- LaCo₂AsN (space group Cmcm, orthorhombic): DFT (r2SCAN) calculated band gap 0.00 eV; vs experiment: band gap 0 eV (metallic, no gap)
- MgGeAs2 (space group I-42d), interstitial Ge: hybrid DFT (HSE06) (remark: further charges may be stable) double donor level (2+/+) above Ev 0.87 eV, double donor level (2+/+) below Ec 0.66 eV, donor level (+/0) above Ev 1.05 eV, donor level (+/0) below Ec 0.48 eV
- Mg2SnSiN4 (space group I-42m), neutral Si vacancy, Si-rich: DFT (r2SCAN) defect formation enthalpy ΔHf 8.36 eV
- Mg₂CdZnO₄ (magnesium cadmium zinc oxide) (space group I-42m, tetragonal), Li-on-Cd substitution (LiCd): r²SCAN with HSE06 band edges (remark: further charges may be stable) zero-phonon line for electron capture in charge state 0 1.81 eV, relaxation energy E_rel (electron capture, initial charge 0) 0.85 eV, mean phonon energy of the q → q − 1 electron-capture transition with q = 0 52 meV, Huang–Rhys factor (lower bound) for electron capture in the 0 charge state 16.2, classical energy barrier to non-radiative electron capture by the defect in charge state 0 0.27 eV, luminescence peak if a centre of charge 0 captures an electron radiatively 0.96 eV
- Ge2P2S6 (space group Pc), S vacancy, site 2a at 0.97 0.23 0.55: r²SCAN+rVV10 with HSE06 band edges (remark: further charges may be stable) double donor level (2+/+) above Ev 0.13 eV, double donor level (2+/+) below Ec 2.76 eV, donor level (+/0) above Ev 0.29 eV, donor level (+/0) below Ec 2.60 eV, acceptor level (0/-) above Ev 2.33 eV, acceptor level (0/-) below Ec 0.56 eV
- SrZr₆O₂F₂₂ (space group P6₃mc, hexagonal), Cl-on-O substitution (ClO), Wyck. 2b, frac. coords. 1/3 2/3 0.35: DD-RSH-CAM (remark: The perfect crystal gains by a distortion that a defect or a carrier set off in another calculation, so it is probably unstable at 0 K, and these numbers are for the undistorted form) donor level (+/0) above Ev 7.80 eV, donor level (+/0) below Ec 1.45 eV, acceptor level (0/-) above Ev 8.30 eV, acceptor level (0/-) below Ec 0.95 eV
- CsSmSiS₄ (space group P2₁2₁2₁, orthorhombic), N-on-S substitution (NS), 4a site at (0.11, 0.25, 0.85): r²SCAN+rVV10 with HSE06 band edges zero-phonon line for electron capture in charge state 0 2.61 eV, relaxation energy E_rel (electron capture, initial charge 0) 0.85 eV, mean phonon energy of the q → q − 1 electron-capture transition with q = 0 36 meV, Huang–Rhys factor (lower bound) for electron capture in the 0 charge state 23.8, classical energy barrier to non-radiative electron capture by the defect in charge state 0 0.90 eV, luminescence peak if a centre of charge 0 captures an electron radiatively 1.76 eV
- AgP2 (space group P21/c), (100) surface, ending in Ag over P, from the bulk band edges: DFT (r2SCAN) ionization potential 3.85 eV